ordered Rb0.5K0.5GeI3 (space group P21, no. 4) by DFT-r2SCAN → atomic volume 40.0 Å³/atom
Cr3Al2Si4 (space group C2) by DFT-r2SCAN → site magnetic moment (max.) 1.07 Bohr magnetons, magnetization 0.21 T, Fermi-level spin polarization magnitude 100 %, energy of the lowest non-ferromagnetic order relative to the ferromagnetic state 10 meV per magnetic atom
W2TbNaO8 (space group P1, no. 1) by DFT-r2SCAN (remark: 4f moments left out) → total magnetic moment per atom 0.00 μ_B/atom
ScF3 (space group Pnma, no. 62) by DFT-r2SCAN → bulk elastic modulus 94 GPa [expt.: ScF3 (Pm-3m): bulk modulus 61 GPa (290 K, neutron powder diffraction)]
Al4SrO7 (space group C2/c, no. 15) by DFT-r2SCAN → mass per unit volume 3.25 g/cm3, energy above the convex hull of competing phases 12 meV atom⁻¹, energy of cohesion 6.32 eV/atom [expt.: Al4SrO7 (β, orthorhombic, Cmme): density 4.84 g/cm³ (single crystal, X-ray density, phase prepared at high pressure)]
AgRbTe (space group P4/nmm, no. 129) by r2SCAN+rVV10 → atomic volume 32.1 Å³/atom
TlBa3H (space group Pm-3m, no. 221) by DFT-r2SCAN → total magnetic moment per atom 0.00 μ_B/atom
HfScN2 (space group P4/mmm, no. 123) by DFT-r2SCAN → optical transmission window width above the lowest-energy plasmon 0.44 eV, bandwidth of hyperbolic dispersion 0.00 eV, C* value in CIELAB colour space 96, CIE L* 90, a* value -10, yellowness (b*) 96
AgGeBSe4 (space group Pc) by r2SCAN+rVV10 → total magnetic moment per atom 0.00 μ_B/atom
BiNaP2S6 (space group Pc, no. 7) by a fit to the RPA's screening (on r2SCAN's bands) → inverse range of the dielectric screening 1.23 Å⁻¹
D019 GaTi3 by PBEsol with the coupling to phonons → Sommerfeld constant γ 6.43 mJ/(mol K²)
Ga2Os (space group I4/mmm, no. 139) by DFT-r2SCAN → formation energy per atom -0.17 eV/atom
Li3In (space group Fm-3m) by DFT-r2SCAN → total magnetic moment per atom 0.00 μ_B/atom
WLi2O4 (space group P21/c, no. 14) by DFT-r2SCAN → formation energy per atom -2.37 eV/atom [expt.: WLi2O4 (hexagonal, R-3): formation enthalpy -1603.7 kJ/mol, or -2.3745 eV/atom (298 K)]
BiSrI (space group P4/nmm, no. 129) by DFT-r2SCAN → optical transmission window width above the lowest-energy plasmon 0.03 eV, bandwidth of hyperbolic dispersion 2.10 eV, C* value in CIELAB colour space 50, CIE L* 78, a* value 4, yellowness (b*) 50
AuCsTe (space group Pmma, no. 51) by r2SCAN+rVV10 → orientation-averaged dn/dp 110.47 10⁻³ per GPa, maximum stress-optic constant C 318.55 per TPa, highest AO figure of merit for longitudinal acoustic waves 2020.84 10⁻¹⁵ s³/kg, maximum Brillouin figure of merit n⁷p²/(ρv) 7357 10⁻⁹ m² s/kg